At the r2SCAN level, a neutral Rb-on-K antisite in RbK2IrH6 (rubidium potassium iridium hydride) (Fm-3m, cubic) (30-atom cell, chemical potentials of the pure elements) shows a formation energy of 0.02 eV.

At the HSE06 level, a (010) slab of AgCdInS3 (Cm) (4.1 Å film) shows a calculated smallest direct gap of 2.639 eV.

According to OFR2, Sc3Pd2In3 (P-62m) has a density of states within about 0.2 eV of the Fermi level of 0.597 states/eV per atom.

At the r2SCAN level, a neutral Al antisite on the La site (Al_La) (site 2 of 2) in AlLa2O6Sc (R3) (30-atom cell) shows a mean outward shift of the defect site's first shell of neighbours of -0.450 Å and a largest shift of a host atom of 1.118 Å.

At the N12-SX level, a (010) slab of Mg3SSe2 (Cc) (12.4 Å film) shows an ionization energy of 6.66 eV.

At the PET-OMat-S (machine-learned potential) level, a neutral Se vacancy (site 2 of 2) in Sc4GeSe3 (I4/mmm) (32-atom cell, from the pure elements) shows a formation energy of 3.78 eV.

According to LDA, a Co-for-Ni substitution (Co_Ni) (8-fold site) in As2Ni3Sb2 (P21/c) (1 in 12) has a density of states within about 0.4 eV of the Fermi level of 0.539 states/eV per atom.

According to LDA, the (10-10) surface of ScCu3Ga2 (P63/mmc) (3.6 Å film) has a calculated band gap of 0.00 eV.

According to MACE-MPA-0 (machine-learned potential), the neutral N interstitial (N_i) in COZr6 (R32) (32-atom cell, from the pure elements) has a formation energy of -3.54 eV.

At the SevenNet-0 (machine-learned potential) level, a neutral O vacancy defect (v_O) (site 3 of 4) in kaliochalcite (Cu2H3KO10S2) (36-atom cell, from the pure elements) shows a formation energy of 2.28 eV.

According to PET-MAD-S 1.6 (machine-learned potential), a (110) slab of Hf2RuZn (P4/mmm) (9.1 Å film) has a surface energy of 1.87 J/m².

According to r²SCAN+D3(BJ), K substituting for Ca in CaGe2O5 (Pbam) (1 in 4) has a substitution energy of 6.41 eV.

At the r²SCAN+SOC level, Bi substituting for Sn (site 3 of 4) in Sn4Ge11Si (P3m1) (1 in 12) shows a density of states within about 0.4 eV of the Fermi level of 0.179 states/eV per atom.

According to N12-SX, AgCu2PSe4 (I-42m) has a calculated smallest direct gap of 1.269 eV.

At the r2SCAN level, AsGa4NP2 (P3m1) shows a density of states within about 0.2 eV of the Fermi level of 0.050 states/eV per atom.

According to r2SCAN, IrPdTa10 (P-1) has a mean distance from Ir to its 14 nearest neighbours of 3.004 Å.

According to HSE06, a neutral La vacancy defect (v_La) (next to 2 As, 3 S and 1 Se) in ordered La3AsSe0.5S1.5 (C2/m) (36-atom cell, from the pure elements) (remark: doubtful: it includes the strain energy of another functional's geometry) has a formation energy of 3.12 eV.

According to GAM, anti-NiAs-type niobium nitride has a density of states within about 0.4 eV of the Fermi level of 0.213 states/eV per atom.

At the PET-OMat-S (machine-learned potential) level, NbW2Mo8 (C2/m) shows a lowest optical phonon at the zone centre (negative if imaginary) of 138.7 cm⁻¹.

At the CHGNet 0.3.0 (machine-learned potential) level, a (010) slab of Nb2O8TiV (Cmmm) (10.0 Å film) shows a surface energy of 0.35 J/m².

At the BEEF-vdW level, Zn substituting for Al (site 1 of 2) in RuNiCu2Al4 (Amm2) (1 in 16) (remark: doubtful: it includes the strain energy of another functional's geometry) shows a substitution energy of 0.64 eV.

At the PBEsol level, a neutral Ni vacancy defect (v_Ni) (site 2 of 8) in gamma-Ni31Si12 (43-atom cell, Si-rich) shows a formation energy of 0.64 eV.

According to HSE06, In2Ir (I4/mcm) (remark: doubtful: it includes the strain energy of another functional's geometry) has a formation energy of -0.27 eV per atom.

At the r²SCAN+D3(BJ) level, ordered Hf0.25Zr0.25Ti0.5S2 (P2/m) (remark: doubtful) shows an electron effective mass of 0.62 electron masses.

At the LDA level, a neutral P antisite on the N site (P_N) (site 5 of 5) in AlGa5N5P (Cm) (36-atom cell) shows a calculated gap between filled and empty levels of 0.000 eV.

According to HSE06, a Ga-for-N substitution (Ga_N) in CuBC4N4 (copper(I) tetracyanoborate) (P-43m) (1 in 16) has a lattice constant a of 5.516 Å, a mean distance from the doped site to its nearest neighbour of 1.901 Å and a change in volume per atom of 4.225 %.

At the HSE06 level, TaW3N4 (Pmm2) shows a density of states within about 0.4 eV of the Fermi level of 0.368 states/eV per atom.

At the r2SCAN level, Au5In4Ni (C2/m) shows a formation energy of -0.20 eV per atom.

According to r²SCAN+D4, a neutral La vacancy (site 1 of 7) in La13Zn2 (P-1) (30-atom cell) has a density of states within about 0.4 eV of the Fermi level of 1.317 states/eV per atom.

At the r2SCAN level, AgCa (Pm-3m) shows a volume of 25.0 Å³ per atom. In experiments on AgCa (Cmcm), the volume is 27.05 Å³/atom (diffraction).

According to r2SCAN, a neutral K vacancy defect (v_K) in CdCl2FK (P21/m) (30-atom cell) has a mean outward shift of the defect site's first shell of neighbours of 0.238 Å and a largest shift of a host atom of 0.496 Å.

At the GAM level, a (110) slab of NiRhY3 (P21/m) (13.7 Å film) shows a work function of 2.83 eV.